Simulation summary

formula	symmetry	system	method	remark	result	experiment
magnesium dibromide (MgBr₂)	-	free-standing 2D crystal	HSE06@PBE	-	ionization energy 8.04 eV	-
Hf₂CrN₃	P3̄m1, no. 164	(101̄0) facet, 11.0 Å film	RPBE	-	electron work function 3.23 eV	-
Cd₂HgZn₅S₈	Pm, no. 6	-	HSE06@PBE	-	calculated bandgap energy 2.38 eV	-
PdNiGeSi	Pmn21	Ga substituting for Si, 1 in 8	DFT-PBE	-	DOS within ~0.4 eV of EF 0.309 states/eV per atom	-
WMoGeSi3	P4mm	neutral W-on-Si antisite (next to 4 Ge, 4 Mo, 1 Si and 1 W), 24-atom cell	DFT (LDA)	-	average outward displacement of the defect's nearest neighbors 0.017 Å; largest displacement magnitude among host-lattice atoms 0.032 Å	-
Cu₃TeS₃Cl	R3m, no. 160	chlorine-site bromine (Br(Cl)), 1 in 4	DFT (r2SCAN)	-	cell parameter a 7.354 Å; lattice parameter c 10.32 Å; average bond length at the dopant site (3 nearest neighbors) 2.566 Å; ΔV/V (per-atom volumes) 0.757 %	-
CdHgSe₂	P3m1, no. 156	-	r2SCAN+D4	doubtful: it includes the strain energy of another functional's geometry	formation energy from the elements -0.47 eV per atom	-
NaCdSb	Pnma, no. 62	(010) facet, 7.1 Å film	DFT-PBEsol	-	γ_surf 0.44 J/m^2	-
MgZn₄S₃O₂	Imm2, no. 44	-	DFT-PBEsol	-	average volume per atom 16.1 Å^3/atom	-
TiSi2	-	(001) film, about 9 Å thick, with Ta for the outermost Ti	DFT-PBE	-	average nearest-neighbor distance 2.562 Å; vertical height h between the lowest and highest atoms 6.654 Å; distance from a substituent to the closest unsubstituted atom of the slab 2.542 Å	-
MgAl	R3̄m, no. 166	aluminum-site indium (In(Al)), 1 in 16	DFT (r2SCAN)	doubtful: it includes the strain energy of another functional's geometry	ΔE_sub -0.19 eV	-
MnFeCo	Fmm2, no. 42	(100) facet, 5.5 Å film	DFT-PBEsol	doubtful	net magnetization 2.13 μB/atom	-
YSc₄InN₆	Cm, no. 8	scandium-site titanium (Ti(Sc)) (site 3 of 4), 1 in 8	DFT-PBEsol	-	ΔE_sub 0.66 eV	-
MoGeSi	P21/m	(010) surface, 3.4 Å film	DFT-PBEsol	doubtful: it includes the strain energy of another functional's geometry	γ_surf 2.12 J/m^2	-
hexagonal lanthanum sesquioxide	P3̄m1, no. 164	(0001) facet, 6.0 Å film	DFT-PBEsol	-	calculated bandgap energy 3.93 eV	bulk La2O3 (P-3m1): band gap = 6.0 eV
monoclinic hafnium(IV) oxide	P2₁/c, no. 14	(001) facet, 10.3 Å film	DFT-PBEsol	-	average nearest-neighbor distance 2.004 Å; distance between the top and bottom atomic planes of the slab 9.897 Å; separation of the closest pair of atoms 1.944 Å	-
Li₂PbGeSe₄	I4̄, no. 82	lead-site antimony (Sb(Pb)), 1 in 4	DFT-PBE	doubtful: it includes the strain energy of another functional's geometry	ΔE_sub 1.38 eV	-
molybdenum(IV) oxide (MoO₂)	Fd3̄m, no. 227	(001) facet, 4.1 Å film	LDA+U	-	electron work function 5.38 eV	MoO2 (monoclinic distorted rutile, P21/c): work function = 5.15 eV (VLEED)
SnSi₄C₅	P3m1, no. 156	-	PBE0@PBE	-	calculated largest eigenvalue gap in the neighborhood of the Fermi level 2.496 eV; calculated HOMO-LUMO energy gap ΔEHL 2.496 eV	-
Li₄RhH₄	I4/m, no. 87	(001) facet, 8.1 Å film	DFT (r2SCAN)	-	electron work function 2.99 eV	-
HfBiZn	P4/mmm, no. 123	(110) facet, 6.8 Å film	DFT (r2SCAN)	doubtful: the cells may differ in a second way, such as a distortion that only some of them made, so their differences needn't come from the stated change	DOS within ~0.2 eV of EF 0.370 states/eV per atom	-
zirconium titanate (ZrTiO₄)	Pmn2₁, no. 31	(100) facet, 5.8 Å film	HSE06+D3(BJ)	-	calculated bandgap energy 5.80 eV	bulk ZrTiO4 (alloy, Pbcn): band gap = 3.65 eV (diffuse reflectance at room temperature)
Ge₅Si₂C	P3m1, no. 156	neutral carbon on the silicon site (C(Si)) (next to 4 Ge), under -0.5% of biaxial strain in the (0001) plane (on the ordered crystal's own axes), 32-atom cell	DFT (LDA)	-	DOS within ~0.4 eV of EF 0.130 states/eV per atom	-
SnGeS4	P2/m	sheet, 2 layers	LDA (VWN)	doubtful: it includes the strain energy of another functional's geometry	cleaving energy 0.18 J/m^2	-